Calculated properties

orthorhombic ordered PbTe₀.₅Se₀.₅ [Pmma] by r2SCAN-L → energy of mixing from PbTe and PbSe in the Cmcm structure 33.03 meV/atom
MgPb2S3 [P-3m1] by DFT-PBEsol → calculated smallest direct gap 0.709 eV
cubic Cu₃SbS₄ [P4̄3m] by DFT-PBEsol → density of states within about 0.4 eV of the Fermi level 0.355 states/eV per atom, shear modulus (Hill average) 24.62 GPa, Young's modulus (Hill average) 67.11 GPa, elastic constant C11 103.1 GPa, elastic constant C12 70.98 GPa, elastic constant C44 32.79 GPa
monoclinic ordered In₀.₆Ga₀.₄As [C2] by r2SCAN+D3(BJ) → hole mass (harmonic mean over directions) 0.088 m_e
monoclinic SnSeTe(110) surface [C2/m], film thickness 11.4 Å by TM → work function 4.7 eV
monoclinic ordered In₀.₈₇₅Ga₀.₁₂₅As₀.₇₅Sb₀.₂₅ [Pm], neutral O interstitial (Oᵢ), 32-atom simulation cell by SCAN0 (remark: doubtful) → calculated widest gap near the Fermi level 0.648 eV, calculated gap between filled and empty levels 0.648 eV
monoclinic Zr₅Ru₆Al [C2/m] by HISS → density of states within about 0.4 eV of the Fermi level 0.184 states/eV per atom
hexagonal Ti₁₀Ga₃As₃ [P6̄2m], substitutional Hf on the Ti site (Hf(Ti)) (next to 2 As, 3 Ga and 10 Ti), on 1 of 20 sublattice sites by rMS-RPBEl (remark: doubtful: it includes the strain energy of another functional's geometry) → substitution energy -0.1 eV
cubic TiTaCr₄ [F4̄3m] by BEEF-vdW → density of states within about 0.4 eV of the Fermi level 0.819 states/eV per atom
cubic Ca₆Ag₁₆N [Im3̄m] by r2SCAN+D4 → density of states within about 0.4 eV of the Fermi level 0.353 states/eV per atom
orthorhombic V₃Ru [Cmcm] by r2SCAN+SOC → volume 13 Å³ per atom
cubic TiIrCo₄ [F4̄3m], substitutional Rh on the Co site (Rh(Co)), on 1 of 16 sublattice sites by DFT-r2SCAN (remark: doubtful) → lattice constant a 6.662 Å, mean distance from the doped site to its 6 nearest neighbours 2.427 Å, change in volume per atom 1.698 %
orthorhombic Cu₂SnS₂Se(110) surface [Cmc2₁], film thickness 11.6 Å by optB86b-vdW (remark: doubtful: it includes the strain energy of another functional's geometry) → surface energy 0.5 J/m²
monoclinic VPt₂Se₄Te₂ [C2/m], neutral vanadium-on-Te antisite, 27-atom simulation cell by HSE12 → net spin moment of the cell 7.527 μB, largest spin moment on one atom 2.108 μB
Sn2Si3 [I-4m2], neutral Sn-on-Si antisite (site 1 of 3), 30-atom cell by HISS → calculated widest gap near the Fermi level 0.746 eV, calculated gap between filled and empty levels 0.746 eV
tetragonal TiMo₂Ga₂(101) surface [P4/mbm], film thickness 9.1 Å by r2SCAN-L (remark: doubtful: the cells may differ in a second way, such as a distortion that only some of them made, so their differences needn't come from the stated change) → work function 3.9 eV
monoclinic CaSnO₃ [P2₁/c] by TASK → calculated widest gap near the Fermi level 4.148 eV, calculated gap between filled and empty levels 4.148 eV; vs expt.: CaSnO3 (Pnma): band gap 4.4 eV (powder, diffuse reflectance)
orthorhombic BaSr₂RhO₅(100) surface [Immm], film thickness 3.8 Å by DFT-HSE06 → largest spin moment on one atom 0.638 μB
HfTi2V2N5 [I4/mmm] by DFT-r2SCAN → lattice constant a 3.010 Å, lattice constant c 21.39 Å, density 7.643 g/cm³, mean distance to the nearest neighbour 2.058 Å, shortest distance between two atoms 2.032 Å
CsVSSe2 [P-1], (010) surface, 13.1 Å film by DFT-r2SCAN → largest spin moment on one atom 1.442 μB
trigonal IrCoPbO₆ [P312], neutral native Pb interstitial (Pbᵢ), relative to the pure elements, supercell of 27 atoms by r2SCAN+rVV10 (remark: doubtful: it includes the strain energy of another functional's geometry) → formation energy -0.4 eV
TiVC [I41md], (110) surface, 6.4 Å film by vdW-DF-cx → work function 3.9 eV
tetragonal MgAuZn₂(100) surface [I4/mmm], film thickness 10.1 Å by mBEEF → density of states within about 0.2 eV of the Fermi level 0.322 states/eV per atom
tetragonal ScRu₄Sn₃(100) surface [I4/mmm], film thickness 9.0 Å by DFT-r2SCAN → surface energy 1.6 J/m²